Simulation summary

- WSSe, ultrathin sheet, in-plane strain: +1.5%, biaxial: GGA-PBE (remark: doubtful) conduction band minimum below the vacuum level 4.32 eV
- cubic Y3AlN4 (P-43m, no. 215): LDA calculated energy gap 0.63 eV
- Sc5Ga2N7 (R-3m), +1% biaxial strain in the (0001) plane: GGA-PBE relative change in the (0001) interplanar spacing -0.435 %
- rhombohedral Pt3Zn3Ge2 (R3m, no. 160): PET-OMAD-S (machine-learned potential) (remark: without LO-TO splitting) highest-frequency Γ mode without LO–TO splitting 238 cm^-1
- InGaS2, ultrathin sheet: PBE0@PBE (remark: doubtful) conduction band minimum below the vacuum level 3.51 eV
- hexagonal yttrium trichloride (P6_3/m, no. 176): HSE03 calculated minimum direct band gap 5.121 eV
- CrNbSe4, ultrathin sheet: GGA-PBE electron work function 5.17 eV
- orthorhombic ZnGa4 (Ccce, no. 68), in the unit cell of AuGa4: GGA-PBEsol mean nearest-neighbour distance 2.636 Å, Zn-site bond length averaged over the 8 nearest neighbours 2.640 Å
- hexagonal NaSb (P6_3/mmc, no. 194), wurtzite-type initial configuration: GGA-PBEsol calculated density 3.374 g cm⁻³, mean nearest-neighbour distance 2.962 Å, unit-cell parameter a 5.270 Å, unit cell dimension c 5.925 Å, minimum Na–neighbor distance d_min 2.962 Å; vs experiment: NaSb (monoclinic, P21/c): density = 4.03 g/cm³ (calculated density)
- hexagonal K5AgTe3 (P-62m, no. 189), at 2 GPa: PET-MAD-S 1.6 (machine-learned potential) V/N 37.1 Å³/atom
- triclinic Ge3Se2S4 (P-1, no. 2): PET-OMAD-S+D3(BJ) (machine-learned potential) modulus of rigidity (Hill average) 25.48 GPa, Young's modulus (Voigt–Reuss–Hill average) 65.02 GPa, ν_VRH 0.276
- rhombohedral carborundum (R3m, no. 160): GGA-PBEsol calculated density 3.177 g cm⁻³, mean nearest-neighbour distance 1.819 Å, unit-cell parameter a 2.869 Å, unit cell dimension c 35.28 Å, C-site bond length averaged over the 4 nearest neighbours 1.756 Å; vs experiment: SiC (trigonal): density = 3.217 g/cm³ (293 K)
- rhombohedral In3AlO6 (R3, no. 146), biaxially strained by -0.8% in the (0001) plane: GGA-PBE strain energy E_s 1.866 meV/atom, average in-plane normal stress (+ tensile, − compressive) -2.889 GPa
- monoclinic Ge3Si7 (Cm, no. 8): GGA-PBE effective mass of electrons 0.26 m0
- tetragonal AgCuAl2S4 (I-4, no. 82): PBE+D3 lowest Γ-point phonon frequency excluding acoustic modes (imaginary reported as negative) 68.24 cm^-1
- rhombohedral Na2TaNbO6 (R3, no. 146): HSE06@PBE calculated energy gap 4.51 eV
- tetragonal MgLaInO4 (I4mm, no. 107): SevenNet-0 (machine-learned potential) lowest Γ-point phonon frequency excluding acoustic modes (imaginary reported as negative) -178.2 cm^-1
- tetragonal aluminum orthotantalate (P-42_1m, no. 113), in the unit cell of AlVO4: GGA-PBEsol mean nearest-neighbour distance 1.851 Å, Ta-site bond length averaged over the 6 nearest neighbours 1.948 Å
- orthorhombic GeSi3O8 (Cmmm, no. 65), biaxially strained by +1.5% in the (010) plane: GGA-PBE V/N 8.7 Å³/atom
- cubic Li2AgAl (F-43m, no. 216): PET-MAD-S 1.6 (machine-learned potential) (remark: without LO-TO splitting) highest-frequency Γ mode without LO–TO splitting 402 cm^-1
- Heusler LiIrGa2: GGA-PBEsol unit-cell parameter a 6.010 Å, calculated density 10.36 g cm⁻³, mean nearest-neighbour distance 2.602 Å; vs experiment: a = 6.004 Å (diffraction)
- trigonal ScLuO3 (P-3m1, no. 164): GGA-PBEsol V/N 11.5 Å³/atom
- rhombohedral SnSiC2 (R3m, no. 160): GGA-PBEsol lowest Γ-point phonon frequency excluding acoustic modes (imaginary reported as negative) 167.0 cm^-1
- orthorhombic CsPbClI2 (Pmmm, no. 47), at 2 GPa: PET-OMAD-S (machine-learned potential) V/N 38.1 Å³/atom
- tetragonal Na2CaOF2 (P4/mmm, no. 123), biaxially strained by +1% in the (001) plane: GGA-PBE strain energy E_s 0.954 meV/atom, average in-plane normal stress (+ tensile, − compressive) 0.847 GPa
- trigonal GaInAsN (P3m1, no. 156): RPBE density of states N(E) averaged over approximately E_F ± 0.2 eV 0.279 states/eV per atom, mean magnitude of the group velocity on the Fermi surface 3.734 10⁵ m/s
- C54 titanium disilicide, at 6 GPa: GGA-PBEsol density of states N(E) averaged over approximately E_F ± 0.2 eV 0.352 states/eV per atom
- tetragonal NaLiTe (P4/nmm, no. 129): r²SCAN harmonic mean of the directional hole effective masses 0.529 m0, modulus of rigidity (Hill average) 15.87 GPa, Young's modulus (Voigt–Reuss–Hill average) 39.26 GPa, C11 54.10 GPa, C12 5.31 GPa
- NbMoSe4, ultrathin sheet: r²SCAN calculated energy gap 0.00 eV
- β-trisilicon tetranitride, starting from the P63 structure: HSE06@PBE calculated energy gap 5.72 eV; vs experiment: Si3N4 (amorphous): band gap = 5.0 eV (298 K)
- tetragonal HgMgSeTe (P4/mmm, no. 123): GGA-PBEsol unit-cell parameter a 4.069 Å, unit cell dimension c 5.900 Å, calculated density 7.335 g cm⁻³, mean nearest-neighbour distance 2.877 Å
- monoclinic metallic silver (C2/m, no. 12), biaxially strained by -2.4% in the (001) plane: MS2 density of states N(E) averaged over approximately E_F ± 0.2 eV 0.270 states/eV per atom, mean magnitude of the group velocity on the Fermi surface 14.07 10⁵ m/s